| compound | space group | case | method | remark | result | experiment |
|---|---|---|---|---|---|---|
| NbW3S3Se5 | No. 156 | (0001) biaxial strain, ε = +2% | r2SCAN+D3(BJ) | - | out-of-plane strain normal to (0001) -0.697 % | - |
| CuPbSeF | No. 129 | - | r²SCAN | - | Debye temperature from elastic constants 205.8 K | - |
| CsMg3ZnPAs2 | Pmm2 | -1% biaxial strain in the (010) plane | r2SCAN+rVV10 | - | harmonic mean of the directional hole effective masses 0.440 m₀; median energy of optical excitations 4.410 eV | - |
| HfZrPt2Pd4 | P4/mmm | +1.6% biaxial strain in the (110) plane, other dimensions held | PBEsol | doubtful: the average over energy may be far from the value at the Fermi level itself, and can even change the other way | density of states within about 0.2 eV of the Fermi energy 0.286 states/eV per atom | - |
| Pb3STe2 | No. 164 | - | optB88-vdW | - | formation energy per atom -0.53 eV atom⁻¹ | - |
| TiMnIrPt | No. 47 | - | LDA | doubtful | E_MCA (positive: easy axis, negative: easy plane) -0.038 meV atom⁻¹; volumetric magnetocrystalline anisotropy Kmc (positive for easy axis, negative for easy plane) -0.460 MJ/m³ | - |
| SrNiPtSn2 | No. 129 | - | vdW-DF-C09 | - | calculated bandgap energy 0.00 eV | - |
| hexagonal Gd2O3 | No. 164 | (11-20) biaxial strain, ε = -0.8% | PET-OMat-S (machine-learned potential) | - | volume per atom 14.4 Å³ per atom | unstrained Gd2O3 (Ia-3): volume = 15.70 Å³/atom (diffraction) |